Computed values

Task: estimate the r2SCAN result for C₂Ge₂Si₃Sn [Cm, No. 8].
Answer: lattice parameter a 11.64 Å, lattice parameter b 3.621 Å, length of lattice vector c 6.332 Å, density 4.693 g cm⁻³, mean nearest-neighbour distance 2.058 Å and angle β between the conventional lattice vectors a and c 99.17 degrees

Q: What does vdW-DF-cx give for Hf3Zn [Pmm2] (on the lattice of Ta3Zn)?
A: The density of states N(E) averaged over approximately EF ± 0.2 eV is 0.751 states/eV per atom.

Task: estimate the PBE+U result for SrYV2O6 [Pmn21].
Answer: net magnetic moment μ 0.0 μB per atom

Q: What does PBE give for Ba₂CoP₃ [P2₁/c, No. 14]?
A: The maximum site-projected spin moment is 0.000 μB.

Q: What does r2SCAN+rVV10 give for 2H-MoTe2 [P63/mmc]?
A: The volume is 26 Å³ per atom.
Experiment gives it a volume of 24.96 Å³/atom (diffraction).

Task: estimate the r2SCAN result for AlBNSb [R3m, No. 160].
Answer: density 4.823 g cm⁻³, mean nearest-neighbour distance 1.991 Å, lattice parameter a 3.136 Å, length of lattice vector c 42.09 Å and avg. 1NN shell distance (Sb site) 2.181 Å

Q: What does PET-OMat-S (machine-learned potential) give for HfN₈Si₅ [I4̄, No. 82] (remark: without LO-TO splitting)?
A: The highest phonon wavenumber at q = 0 (without LO–TO splitting) is 934 cm⁻¹.

Q: What does PET-OMat-S (machine-learned potential) give for Pd3In3Sn2 [R3m]?
A: The volume is 22 Å³ per atom.